compound	space group	case	observed	theory	remark	V/N [Å³ per atom]
wurtzite magnesia	-	-	MgO (Fm-3m): volume = 9.31 Å³/atom (296 K, diffraction)	PBE	-	12.5
AgInSn	Cm	biaxially strained by +2% in the (010) plane	-	PET-MAD-S 1.6 (machine-learned potential)	doubtful	23.1